First-principles data

Y₃TaO₇ (yttrium tantalum oxide) [Cmcm, no. 63] | PBE | V/N 13.4 Å^3/atom; vs measured: Y3TaO7 (C2221): volume 13.17 Å³/atom (diffraction)
ZrRuSi [P-62m] | MACE-MPA-0 (machine-learned potential) | V/N 16.2 Å^3/atom; vs measured: volume 15.78 Å³/atom (diffraction)
Fe₃RhN (iron rhodium nitride) [Pm3̄m, no. 221] | MACE-MPA-0 (machine-learned potential) | V/N 11.5 Å^3/atom
SnSi2Ge3 [P3m1], +3% biaxial strain in the (0001) plane | PET-OMAD-S (machine-learned potential) | V/N 24.5 Å^3/atom
Hf₃Ge₃N₈ [R3, no. 146] | SevenNet-0 (machine-learned potential) | V/N 13.7 Å^3/atom
wurtzite LiCl | PET-OMat-S (machine-learned potential) | V/N 20.9 Å^3/atom; vs measured: LiCl (Fm-3m): volume 17.00 Å³/atom (diffraction)
SiC [Imm2] | LDA | V/N 10.5 Å^3/atom; vs measured: SiC (R3m): volume 10.33 Å³/atom (diffraction)
Ca₂LaCP [P4mm, no. 99], at 4 GPa | MACE-MPA-0 (machine-learned potential) (remark: doubtful: it relaxed to a cell whose proportions differ from the given one's by over 8%) | V/N 23.0 Å^3/atom
Nb₂AsP [Imm2, no. 44], -2.25% biaxial strain in the (001) plane | PET-OMAD-S (machine-learned potential) | V/N 16.1 Å^3/atom
Al₂PAs [P4̄m2, no. 115] | revPBE | V/N 22.5 Å^3/atom
AlInPSb [Pmm2, no. 25] | PBEsol | V/N 27.0 Å^3/atom
L12 MnPt₃ | r2SCAN+rVV10 | V/N 14.8 Å^3/atom; vs measured: volume 14.80 Å³/atom (diffraction)
TaWCrC (tantalum tungsten chromium carbide) [P6̄m2, no. 187] | PBE | V/N 13.1 Å^3/atom
HfNbCN [C2, no. 5] | r2SCAN+D3(BJ) | V/N 11.4 Å^3/atom
Ga₆N₅P [Cm, no. 8] | r2SCAN | V/N 12.7 Å^3/atom
SnSi₅C₂Ge₄ [Cm, no. 8], +2.4% uniaxial strain along [100] | LDA | V/N 17.7 Å^3/atom
MoWSSe₃ [P3m1, no. 156] | rev-vdW-DF2 | V/N 19.9 Å^3/atom
SnGeSiS6 [Cc] | PET-OMat-S (machine-learned potential) | V/N 25.8 Å^3/atom
Ru₂Nb₃N₅ (ruthenium niobium nitride) [R3̄m, no. 166], at 12 GPa | PBE | V/N 10.0 Å^3/atom
Sc-Pt-Ag-Ga compound ScPtAgGa [F4̄3m, no. 216] | PBEsol | V/N 16.2 Å^3/atom
Cu6Hg3As4S12 [R3], +1.5% uniaxial strain along [0001] | PET-MAD-S 1.6 (machine-learned potential) | V/N 20.6 Å^3/atom; vs measured: unstrained Cu6Hg3As4S12 (R3): volume 20.31 Å³/atom (diffraction)
CaCu₂Si₂ (calcium copper silicide) [I4/mmm, no. 139] | PET-MAD-S 1.6 (machine-learned potential) | V/N 16.0 Å^3/atom; vs measured: volume 16.32 Å³/atom (diffraction)
Na5CrF8 [R-3m] | PBE+U | V/N 14.8 Å^3/atom
Al₂PBi [P3m1, no. 156] | PBEsol | V/N 25.7 Å^3/atom
Pb₃SnSe₄ (lead tin selenide) [P4/mmm, no. 123], +2.4% uniaxial strain along [110] | PBE | V/N 30.1 Å^3/atom
InYAl₂N₄ (indium yttrium aluminum nitride) [Cm, no. 8] | vdW-DF2 | V/N 14.8 Å^3/atom
Hf₃Zr₂N₅ (hafnium zirconium nitride) [R3̄m, no. 166], -1.5% biaxial strain in the (0001) plane | PBE | V/N 11.7 Å^3/atom
Li2HgSi2O6 [R-3] | LDA (remark: doubtful: it relaxed to a cell whose proportions differ from the given one's by over 8%) | V/N 11.1 Å^3/atom
SnSi₅C₃Ge₃ [Cm, no. 8] | SevenNet-0 (machine-learned potential) | V/N 15.8 Å^3/atom
WMoN₂ (tungsten molybdenum nitride) [P3m1, no. 156], +2.4% biaxial strain in the (0001) plane | PET-MAD-S 1.6 (machine-learned potential) | V/N 12.2 Å^3/atom
MoAg6 [Fm-3m] | PBEsol | V/N 18.6 Å^3/atom
Fe2CoPd [P4/mmm], +1.6% uniaxial strain along [100] | PBE | V/N 12.8 Å^3/atom